[TASK] RbCd2BO3BrCl (R3): calculated smallest direct gap = 5.125 eV
[LDA] intermetallic Pt2Al (Fm-3m): calculated band gap = 0.00 eV
[SCAN+rVV10] intermetallic Y3Ag2Al (P4/mmm): volume = 23.2 Å³/atom
[HISS] cadmium mercury sulfide (CdHgS2) (R3m), at 3 GPa: calculated smallest direct gap = 1.538 eV
[MACE-MPA-0 (machine-learned potential)] Ge5C3 (R3m): formation energy = 0.51 eV/atom
[r2SCAN] silver gallium tin oxide (AgGaSnO4) (I-4): minimum optical phonon frequency ω_min at the Γ point (imaginary modes negative) = 52.41 cm⁻¹
[PBEsol] scheelite-type SrMoO4, -0.75% biaxial strain in the (001) plane: volume = 14.2 Å³/atom; vs measured: unstrained SrMoO4 (I41/a): volume = 14.55 Å³/atom (diffraction)
[HSE06] Mo2AuC (R3m): volume = 13.7 Å³/atom
[optB88-vdW] calcium oxide (CaO3) (Aea2): hole conductivity effective mass (directional harmonic mean) = 2.065 m_e
[HSE06] Ta2NbCN2 (Ama2), on the lattice of Ta2VCN2: calculated band gap = 0.00 eV
[mBEEF] Rb5LiSOTe (P4mm) (remark: doubtful): hole conductivity effective mass (directional harmonic mean) = 2.388 m_e
[r2SCAN] intermetallic ScTiAuGa (P4mm), on the lattice of ScTiIrGa: basal-plane ρλ = 10.21 10⁻¹⁶ Ω m², ρλ along the c-axis = 18.52 10⁻¹⁶ Ω m²